DFT results

We ran r2SCAN meta-GGA on Sr₂Ni₃ZnGa₄ (P4̄m2, no. 115) and found that its bulk modulus B is 80 GPa.

We ran GGA-PBEsol on MnPtFeSn (F4̄3m, no. 216) (under an applied pressure of 4 GPa) and found that its unit cell dimension a is 6.111 Å, its ρ is 12.36 g/cm3, its mean nearest-neighbor separation is 2.646 Å and its mean Fe-site bond distance (CN = 8) is 2.646 Å.

We ran LAK on Y₂InGaAl₃As₇ (Cm, no. 8) and found that its calculated bandgap is 1.65 eV.

We ran PET-OMat-S (machine-learned potential) on Ta₂W₂Ir (I4/mmm, no. 139) and found that its G_VRH is 74.25 GPa, its E_Hill is 203.3 GPa, its elastic modulus C11 is 325.7 GPa, its elastic modulus C12 is 250.9 GPa, its elastic modulus C13 is 205.1 GPa and its elastic modulus C33 is 356.8 GPa.

We ran r2SCAN+D3(BJ) on Ga₇AlTe₂Se₆ (P3m1, no. 156) (uniaxial strain ε = -1% along [11̄00]) and found that its volume per atom is 25.8 Å^3/atom.

We ran PET-OMat-S (machine-learned potential) on SrP₃ (C2/m, no. 12) (under an applied pressure of 3 GPa) and found that its volume per atom is 21.0 Å^3/atom.

We ran GGA-PBEsol on Y₂Co₂In (P4/mbm, no. 127) (remark: doubtful) and found that its net magnetization is 0.14 μB/atom.

When Sc₂Rh₄GaAl (P4/mmm, no. 123) is calculated with PBEsol+DMFT, the calculated bandgap is 0.00 eV.

We ran HSE06 hybrid DFT on PbMg₇S₆Se₂ (P3m1, no. 156) (using the CdMg₇S₆Se₂ cell parameters) and found that its calculated minimum direct band gap is 2.669 eV and its harmonic average of the effective mass of holes over crystal directions is 3.361 m₀.

We ran r2SCAN meta-GGA on AgNiSn (F4̄3m, no. 216) and found that its ΔH_f is 0.04 eV per atom.

When Cu₂SnSiP₄ (I4̄, no. 82) is calculated with r2SCAN meta-GGA, the volume per atom is 19.3 Å^3/atom.

When Ag₂ZnSiSSe₃ (Cc, no. 9) is calculated with GGA-PBEsol, the CBM effective mass is 0.10 m₀.

When CsAgBr₂ (P4/nmm, no. 129) is calculated with HSE12s, the CBM effective mass is 0.30 m₀.

We ran SOGGA11 on InAl4P4As (Imm2) and found that its bulk modulus B is 81 GPa.

We ran HSE06 hybrid DFT on Sr2RuFeO6 (C2/m) and found that its longest O–neighbour distance in the first coordination sphere is 2.000 Å.

We ran SCAN+rVV10 on KLiMnCl6 (P312) and found that its net magnetization is 0.33 μB/atom.

Experimentally, CsCuBr3 (C2221) has a volume of 30.98 Å³/atom (diffraction). When CsCuBr₃ (I4/mmm, no. 139) is calculated with HSE06 hybrid DFT, the volume per atom is 33.1 Å^3/atom.

When AuCu₂Ag (P4/mmm, no. 123) is calculated with HSE12s, the D(E) averaged from about 0.2 eV below to about 0.2 eV above E_F is 0.221 states/eV per atom, the average Fermi velocity is 10.34 10⁵ m/s, the G_VRH is 29.67 GPa, the E_Hill is 81.76 GPa, the elastic modulus C11 is 150.2 GPa and the elastic modulus C12 is 80.27 GPa.

When CdCu₄S₅ (I4̄, no. 82) is calculated with MACE-MPA-0 (machine-learned potential) (remark: without LO-TO splitting), the highest-frequency Γ mode without LO–TO splitting is 289 cm^-1.

We ran PBEsol+DMFT on BaCaTaNbO6 (F-43m) (+3% uniaxial strain along [001], other dimensions held) and found that its largest persistent d-electron local moment in the paramagnet is 0.383 Bohr magnetons, its max. instantaneous d moment is 1.583 Bohr magnetons and its mass enhancement m*/m is 1.294.

We ran DD-RSH-CAM on C14H14F2N2OZn (P-1) and found that its calculated minimum direct band gap is 4.394 eV.

Experiment gives SnGa4S7 (Pc) a volume of 22.91 Å³/atom (293 K, diffraction). When SnGa₄S₇ (Pc, no. 7) is calculated with MACE-MPA-0 (machine-learned potential), the volume per atom is 24.7 Å^3/atom.

When Pt₃HgIn₂ (P4/mmm, no. 123) is calculated with GGA-PBEsol, the ρ is 16.18 g/cm3, the mean nearest-neighbor separation is 2.823 Å, the unit cell dimension a is 3.054 Å and the mean Hg-site bond distance (CN = 12) is 2.964 Å.

When Mn₉Cd₃CN₂ (P3̄m1, no. 164) is calculated with SevenNet-0 (machine-learned potential), the ΔH_f is -0.08 eV per atom.